DFT results

| Compound | Space group | System | Functional | Remark | Result | measured |
|---|---|---|---|---|---|---|
| BaLiTeF | P4/nmm, tetragonal | - | PBEsol | - | calculated minimum direct band gap 2.531 eV | - |
| Pb2Mg2CsAs3 | Pmmm, orthorhombic | - | HSE06 | - | calculated bandgap 0.0 eV | - |
| MnAg2SO6 | R3, rhombohedral | - | r²SCAN | - | mass per unit volume 5.919 g/cm^3; mean nearest-neighbor separation 1.834 Å; cell parameter a 4.800 Å; unit-cell edge length c 16.82 Å; average S-site bond length (6 nearest neighbors) 1.680 Å | - |
| C14H20CuF12N2O2 | P2/c | - | r2SCAN+D4 | - | V/N 10 A^3/atom | volume = 10.31 Å³/atom (295 K, diffraction) |
| Ni3Au4Mn2 | C2/m, monoclinic | - | r²SCAN | - | near-Fermi-level density of states (DOS, window half-width ≈ 0.2 eV) 0.571 states/eV per atom; spin polarisation near the Fermi level -41.23 %; maximum site-projected spin moment 4.107 μ_B | - |
| C9H5N | P-1, triclinic | - | r2SCAN+D3(BJ) | - | longest N bond length in the first coordination shell 1.337 Å | - |
| Pd2Ta | Immm, orthorhombic | - | vdW-DF3-opt1 | - | near-Fermi-level density of states (DOS, window half-width ≈ 0.2 eV) 0.585 states/eV per atom; mean Fermi velocity ⟨v_F⟩ 5.305 10⁵ m/s | - |
| Sr3Mg3SeTeS4 | C2 | - | PET-MAD-S 1.6 (machine-learned potential) | - | heat of formation -1.9 eV atom⁻¹ | - |
| CuPt4Ni3 | P4/mmm, tetragonal | - | LDA | - | near-Fermi-level density of states (DOS, window half-width ≈ 0.2 eV) 1.511 states/eV per atom; spin polarisation near the Fermi level -25.76 %; maximum site-projected spin moment 0.560 μ_B; magnetocrystalline anisotropy per atom (positive favours an easy axis over an easy plane) 0.231 meV per atom; K_MCA (> 0 for an easy axis) 2.935 MJ/m³; orbital magnetic moment of the most magnetic element 0.001 μ_B | - |
| InIr2Y | P63/mmc, hexagonal | +3% [1-100] uniaxial strain | r²SCAN | - | V/N 20 A^3/atom | - |
| Nb13CuO33 | C2/m, monoclinic | - | PBEsol | - | V/N 14 A^3/atom | volume = 14.04 Å³/atom (294 K, diffraction) |
| CoCu8 | I4/mmm | - | r²SCAN | - | near-Fermi-level density of states (DOS, window half-width ≈ 0.2 eV) 0.328 states/eV per atom; spin polarisation near the Fermi level -9.98 %; maximum site-projected spin moment 1.812 μ_B | - |
| Al2In4N5P | P3m1, trigonal | - | r2SCAN+rVV10 | - | mass per unit volume 5.658 g/cm^3; mean nearest-neighbor separation 2.064 Å; cell parameter a 3.467 Å; unit-cell edge length c 17.32 Å; d_avg (P site to first-shell neighbours) 2.422 Å | - |
| BiInK2I6 | R3, rhombohedral | - | r²SCAN | - | heat of formation -1.1 eV atom⁻¹ | - |
| AlRbSe2O8 | P-3m1, trigonal | under 4 GPa pressure | PBEsol+D3 | doubtful | m_h* (harmonic average over directions) 2.485 mₑ | - |
| ZrSi2 | P6422 | on the lattice of TaSi2 | PET-OMat-S (machine-learned potential) | - | C44 75.29 GPa; Hill-averaged Poisson ratio 0.283; longitudinal sound velocity v_l (polycrystalline) 7.806 km s⁻¹; polycrystalline shear wave velocity 4.292 km s⁻¹; elastic Debye temperature θ_D 581.4 K | unstrained ZrSi2 (Cmcm): Poisson's ratio = 0.22, Debye temperature = 678 K |